compound & symmetry & system & functional & remark & theoretical band gap [eV] & measured \\
\hline
Se2SiO6 & P21/c & - & HSE06 & - & 5.83 & - \\
rhombohedral SbI3 & R-3 & - & PBEsol & - & 1.95 & band gap 2.3 eV \\
zinc-blende ZnS & - & (110) surface, t$_{film}$ = 9.5 Å & r2SCAN+rVV10 & - & 2.90 & bulk ZnS (zincblende, F-43m): band gap 3.85 eV (19 K, measured value quoted from literature) \\
tetragonal VCo$_{3}$ & I4/mmm, tetragonal & (100) surface, t$_{film}$ = 6.9 Å & LDA & doubtful & 0.00 & - \\
orthorhombic CdHgZnS$_{3}$ & Imm2, orthorhombic & (010) surface, t$_{film}$ = 7.9 Å & PBE0@PBE & - & 3.01 & - \\
SnGe2SeTe2 & P3m1 & - & LAK & - & 0.63 & - \\
trigonal CaMn$_{2}$P$_{2}$ & P$\bar{3}$m1, trigonal & (11$\bar{2}$0) surface, t$_{film}$ = 5.6 Å & PBE & - & 0.00 & - \\
orthorhombic HfSnO$_{4}$ & Cmmm, orthorhombic & (010) surface, t$_{film}$ = 13.7 Å & PBEsol & - & 1.78 & - \\